Simulation summary

1. A15 V$_{3}$Al: AM05 net magnetic moment 0.20 μB per atom
2. Sr2AlFeO6 (Fm-3m): hybrid DFT (HSE06) (remark: not the ground state) net magnetic moment 0.30 μB per atom
3. Fe$_{3}$PtPd$_{2}$ (Cmmm): DFT (PBEsol) net magnetic moment 1.63 μB per atom
4. CoMnO3 (R3): rVV10+U (remark: doubtful: the result may owe much to the strain of another method's geometry) net magnetic moment 0.77 μB per atom [measured: CoMnO3 (ilmenite, R-3): saturation moment per atom 0.144 μB (extrapolated to 0 K and infinite field)]
5. LiGdPtGe$_{2}$ (I$\bar{4}$m2): DFT (PBEsol) net magnetic moment 1.41 μB per atom
6. PtNi5 (Cmmm), on the lattice of CoNi5: HSEsol net magnetic moment 0.80 μB per atom
7. CaCo$_{2}$B$_{2}$N (I4/mmm): WC net magnetic moment 0.07 μB per atom
8. MnAgZnIn (P4mm): r2SCAN+SOC net magnetic moment 0.89 μB per atom
9. hcp Co (P63/mmc), +4.5% shear strain between [1-100] and [0001]: DFT (r2SCAN) (remark: doubtful: the cells may differ in a second way, such as a distortion that only some of them made, so their differences needn't come from the stated change) net magnetic moment 1.74 μB per atom [measured: unstrained Co (P63/mmc): saturation moment per atom 1.71 μB (298 K)]
10. MnGa$_{2}$In$_{6}$ (P$\bar{6}$2m): hybrid DFT (HSE06) net magnetic moment 0.45 μB per atom
11. W$_{2}$MnRu (Fm$\bar{3}$m): WC net magnetic moment 0.37 μB per atom
12. alpha-manganese monoselenide (Fm$\bar{3}$m): DFT (LDA) (remark: not the ground state) net magnetic moment 1.96 μB per atom
13. Sn2Mn2S3Te (Pm): DFT (LDA) net magnetic moment 0.00 μB per atom
14. MnAu$_{3}$S$_{4}$ (I$\bar{4}$2m): DFT (LDA) net magnetic moment 0.22 μB per atom
15. FeBi2 (Pnnm): DFT (PBEsol) (remark: doubtful: it relaxed to a cell whose proportions differ from the given one's by over 8%) net magnetic moment 0.38 μB per atom
16. Rh2Cu3 (I4/mmm), at 16 GPa: DFT (r2SCAN) (remark: doubtful) net magnetic moment 0.31 μB per atom
17. Ba$_{2}$ScFeO$_{6}$ (Fm$\bar{3}$m): hybrid DFT (HSE06) (remark: not the ground state) net magnetic moment 0.30 μB per atom
18. Ca$_{2}$CrO$_{4}$ (I4/mmm): PBEsol+SOC net magnetic moment 0.27 μB per atom
19. CaRh$_{2}$O$_{6}$ (P$\bar{3}$1m): rev-vdW-DF2 net magnetic moment 0.21 μB per atom
20. Rh$_{5}$Co (P4/mmm), P = 3 GPa: DFT (PBEsol) net magnetic moment 0.00 μB per atom
21. tau-manganese aluminum (P4/mmm), -1% axial strain in the [100] direction: r2SCAN+rVV10 net magnetic moment 1.35 μB per atom
22. hexagonal tricobalt nitride, -0.75% biaxial strain parallel to (11$\bar{2}$0): hybrid DFT (HSE06) net magnetic moment 1.00 μB per atom
23. CoNi (R$\bar{3}$m): optB86b-vdW net magnetic moment 1.12 μB per atom [measured: CoNi (Fm-3m): saturation moment per atom 1.2 μB (extrapolated to 0 K and infinite field, magnetic induction)]
24. Hf$_{2}$ZrVN$_{4}$ (Pmmm): hybrid DFT (HSE06) net magnetic moment 0.29 μB per atom
25. antiperovskite Co$_{3}$ZnC: DFT (r2SCAN) net magnetic moment 0.91 μB per atom
26. WHfVO6 (P2): hybrid DFT (HSE06) net magnetic moment 0.11 μB per atom
27. L12 Ni3Fe (Pm-3m), -1.2% biaxial strain in the (001) plane: optB88-vdW net magnetic moment 1.15 μB per atom [measured: unstrained Ni3Fe (Pm-3m): saturation moment per atom 1.183 μB (magnetic induction)]
28. vanadium(IV) telluride (P$\bar{3}$m1), +1.2% shear, axes [1$\bar{1}$00] and [0001]: r2SCAN+D3(BJ) (remark: doubtful: the cells may be in different spin or electronic states, so their differences needn't come from the stated change) net magnetic moment 0.43 μB per atom
29. Co$_{3}$Ga$_{2}$Ge (Cmmm): DFT (PBEsol) net magnetic moment 0.24 μB per atom
30. WCu5 (R32): PBEsol+SOC net magnetic moment 0.05 μB per atom
31. MnNi7 (Fm-3m), -2.25% biaxial strain in the (001) plane: r2SCAN+rVV10 net magnetic moment 1.04 μB per atom
32. BaRuPb$_{2}$O$_{6}$ (R$\bar{3}$): BLYP net magnetic moment 0.20 μB per atom